SnBr4 (P21/c): calculated and measured properties

Volume
- experiment: 38.96 Å³/atom (diffraction)
- calculated, PET-OMAD-S+D3(BJ) (machine-learned potential): 32.41 Å³/atom
- calculated, r²SCAN+rVV10: 35.46 Å³/atom
- calculated, PET-MAD-S 1.6+D3(BJ) (machine-learned potential): 36.19 Å³/atom
- calculated, r²SCAN+D3(BJ): 36.34 Å³/atom
- calculated, rev-vdW-DF2: 35.94 Å³/atom

Cohesive energy
- experiment: 2.28 eV per atom (heats of formation)
- calculated, r²SCAN+rVV10: 2.62 eV/atom

Density
- experiment: 3.7 g/cm³ (298 K)
- calculated, r²SCAN+D3(BJ): 4.005 g/cm³
- calculated, r²SCAN+rVV10: 4.11 g/cm³

Formation energy
- experiment: -377.4 kJ/mol, or -0.7823 eV/atom (formation enthalpy, monoclinic)
- experiment: -386 kJ/mol, or -0.8 eV/atom (formation enthalpy, single crystal, solution calorimetry)
- experiment: -90.2 kcal/mol, or -0.782 eV/atom (formation enthalpy, 298 K)
- calculated, r²SCAN+rVV10: -0.744 eV/atom